Simulation summary

At the r2SCAN level, ZrIrCoAl (F-43m) shows a density of states within about 0.2 eV of the Fermi level of 0.264 states/eV per atom, a mean Fermi velocity of 4.892 10⁵ m/s, a spin polarisation near the Fermi level of 99.90 % and a largest spin moment on one atom of 1.320 μB. According to r2SCAN, tetragonal CsGaF₄ (#123) has a static dielectric constant of 8. According to r2SCAN+D3(BJ), 2H-tungsten diselenide (under uniaxial strain of -1% in the [112̄0] direction) has a volume of 20 Å³/atom. Measurements on unstrained WSe2 (P63/mmc) find a volume of 20.15 Å³/atom (diffraction). At the r2SCAN level, orthorhombic In₄GaAsP₄ (#44) shows a lowest optical phonon at the zone centre (negative if imaginary) of 49.34 cm⁻¹, a mean lattice thermal conductivity at 300 K of 23.14 W/(m K) and a mean lattice thermal conductivity at 300 K with a single isotope of each element of 23.31 W/(m K). At the PBE0 level, orthorhombic AlBP₂ (#31) shows a computed band gap of 2.0 eV. At the r2SCAN level, tetragonal CoNiRu₄ (#123) (remark: without LO-TO splitting) shows a highest zone-center phonon frequency of 255 cm-1. At the PBEsol level, cubic Mg₆TiO₈ (#225) (remark: without LO-TO splitting) shows a highest zone-center phonon frequency of 650 cm-1. At the PBEsol level, tetragonal Pd₄PtAg₄ (#139) shows a transverse speed of sound in a polycrystal of 2.112 km/s and an elastic Debye temperature of 284.1 K. According to PBEsol, rhombohedral LiAgPb₂Cl₆ (#146) has a formation energy of -1.2 eV/atom. According to r2SCAN+SOC, tetragonal YCuAu₂ (#139) (remark: doubtful: it includes the strain energy of another functional's geometry) has a formation energy of -0.5 eV/atom. At the r2SCAN level, tetragonal Pt₅Au (#123) (-1.2% (001) biaxial strain) (remark: doubtful) shows an energy relative to the unstrained cell of 2.626 meV/atom. According to r2SCAN, orthorhombic HfV₂Al₃In (#42) has a volume of 16 Å³/atom. According to PET-OMAD-S (machine-learned potential), tetragonal MgBeSe₂ (#122) (remark: without LO-TO splitting) has a highest zone-center phonon frequency of 502 cm-1. At the r2SCAN level, tetragonal La₂Fe₂O₃S₂ (#139) shows a net magnetic moment of 0.9 μB/atom. At the PBEsol level, orthorhombic Nb₄W₃Al (#47) shows a lowest optical phonon at the zone centre (negative if imaginary) of 78.04 cm⁻¹, an electron-phonon coupling constant λ of 0.319 and an electrons' mean free path at 300 K of 8.494 nm. According to LDA, rhombohedral CaZnSbH (#166) has a mean electron effective mass of 0.54 m_e.